First-principles data

TM gives Au2FeSb [I4/mmm, no. 139] (remark: not the ground state) a density of states within about 0.2 eV of the Fermi level of 0.657 states/eV per atom, a mean Fermi velocity of 4.899 10⁵ m/s, a spin polarisation near the Fermi level of -39.23 % and a largest spin moment on one atom of 2.746 μB. PBEsol+D3 predicts that gamma′-GaSe [R-3m] (-3% biaxial strain in the (0001) plane) has a volume of 22.8 Å³/atom. As measured, unstrained GaSe (P63/mmc) has a volume of 24.13 Å³/atom (diffraction). optB88-vdW predicts that HfSnTe6Zr [P312, no. 149] has a formation energy of -0.68 eV/atom. PBEsol+SOC predicts that VSn3 [I4/mmm] has a magnetic moment of 0.74 μB/atom. PBEsol gives CsPSSe2 [Immm] a shear modulus (Hill average) of 4.91 GPa, a Young's modulus (Hill average) of 12.36 GPa, a Poisson's ratio (Hill average) of 0.258, a longitudinal speed of sound in a polycrystal of 2.019 km/s and a transverse speed of sound in a polycrystal of 1.153 km/s. HISS gives SrMn2As2 [P-3m1] (on the lattice of SrMn2P2) (remark: doubtful: it relaxed to a cell whose proportions differ from the given one's by over 8%) a magnetic moment of 2.00 μB/atom. evGW0@r²SCAN gives sodium tetraselenophosphate (Na3PSe4) [Pmn21, no. 31] (in the unit cell of Ag3PSe4) a calculated band gap of 3.13 eV. BEEF-vdW gives B2 InRh (-1% (001) biaxial strain) (remark: without LO-TO splitting) a highest zone-center phonon of 165 cm-1. PBEsol+D3(BJ) gives KBaP [F-43m] (remark: doubtful) an electron effective mass of 0.26 m_e. MACE-MPA-0 (machine-learned potential) predicts that isoferroplatinum (FePt3) (uniaxial [110] strain of -1.5%) (remark: not the ground state) has a volume of 14.9 Å³/atom. Measurements on unstrained FePt3 (Pm-3m) find a volume of 14.42 Å³/atom (diffraction). MS-B86bl gives Ba5Te3SSe [Cm] (+5.4% shear strain between [001] and [010]) a calculated smallest direct gap of 2.235 eV. r²SCAN predicts that Li2SiSrTe4 [I-42m, no. 121] (+0.8% (001) biaxial strain) has a volume of 30.5 Å³/atom. HSE06 gives AgIr2Y2 [Immm, no. 71] a formation energy of -0.71 eV/atom. PET-OMat-S (machine-learned potential) gives In9MoNb2 [Fmmm, no. 69] a bulk modulus of 83 GPa. PET-OMat-S (machine-learned potential) gives CrF6Y [R-3, no. 148] a volume of 17.5 Å³/atom. HISS gives CaIn4La [Imm2, no. 44] (remark: without LO-TO splitting) a highest zone-center phonon of 167 cm-1.